First-principles data

HSE12 gives a (100)-oriented Al4Ir3Rh surface (space group No. 139) (6.3 Å thick film) a D(E) averaged from about 0.2 eV below to about 0.2 eV above EF of 0.330 states/eV per atom.

DFT (r2SCAN) gives a (11-20)-oriented As3Cd2KZn2 surface (space group No. 166) (6.3 Å thick film) a VBM depth below vacuum of 4.50 eV.

DFT (r2SCAN) gives CaIr4Si2 (space group No. 136) an E_f of -0.71 eV per atom.

hybrid DFT (HSE06) gives a (010)-oriented AgBrH3N surface (space group No. 11) (11.8 Å thick film) a VBM depth below vacuum of 6.01 eV.

hybrid DFT (HSE06) predicts that Vac_{Pb}^0 (next to 6 S) in Pb3S2Se (space group No. 123) (supercell of 24 atoms) has a computed maximum gap around the Fermi energy of 0.894 eV and a computed energy gap between occupied and unoccupied states of 0.000 eV.

BEEF-vdW predicts that cubic LaMn7O12 has a D(E) averaged from about 0.4 eV below to about 0.4 eV above EF of 0.277 states/eV per atom, a spin polarisation of the electronic states near the Fermi level of 22.48 % and a largest single-site spin moment (m_max) of 3.823 Bohr magnetons. When LaMn7O12 (monoclinic quadruple perovskite I2/m, C2/m) is measured, the ordered moment is 3.86 μB (for Mn, 1.5 K, neutron powder diffraction).

DFT-LDA gives a sheet of In8TeS2Se5 (space group Pm) (2 layers) (remark: doubtful) a VBM depth below vacuum of 5.62 eV.

DFT (r2SCAN) gives a (110)-oriented film of CuTi4Zn (≈10 Å thick, Cu → Ag substitution at the outermost Cu sites) (remark: doubtful: the cells may be in different spin or electronic states, so their differences needn't come from the stated change) a work function φ of 4.01 eV.

DFT (PBEsol) predicts that Pb substituting for Al in Y2Cu3Zn4Al (space group P-4m2) (1 in 4) has a D(E) averaged from about 0.4 eV below to about 0.4 eV above EF of 0.527 states/eV per atom.

DFT (PBEsol) gives Ga substituting for Mg in Ca3MgO4 (space group Cmmm) (1 in 4) a cell spin magnetic moment of 0.987 Bohr magnetons and a largest single-site spin moment (m_max) of 0.208 Bohr magnetons.

PBEsol+DMFT gives TiMnCu4Ga2 (space group P4/mmm) a max. long-lived d moment (PM state) of 3.503 Bohr magnetons and a largest instantaneous d-shell magnetic moment of 3.642 Bohr magnetons.

HSEsol predicts that a (110)-oriented BaCrO4Sr surface (space group No. 11) (8.0 Å thick film) has a largest single-site spin moment (m_max) of 1.627 Bohr magnetons.

TM predicts that a (100)-oriented Ag2AsBaBi surface (space group No. 129) (9.4 Å thick film) (remark: doubtful: it includes the strain energy of another functional's geometry) has a specific surface energy of 0.74 J/m^2.

DFT (PBEsol) predicts that Vac_{C}^0 (site 1 of 2) in C2Ge3 (space group No. 119) (supercell of 50 atoms) has a D(E) averaged from about 0.4 eV below to about 0.4 eV above EF of 0.160 states/eV per atom.

optB88-vdW gives Ga4In2SSe2Te3 (space group No. 8) (remark: doubtful: it includes the strain energy of another functional's geometry) an E_mix (ref. InGa2Te2Se and InGa2S2Se, both Cm) of 13.93 meV atom⁻¹.

r2SCAN+SOC predicts that Ti_{Sc} in C2Sc3 (space group No. 167) (1 out of 18) has a D(E) averaged from about 0.4 eV below to about 0.4 eV above EF of 0.633 states/eV per atom.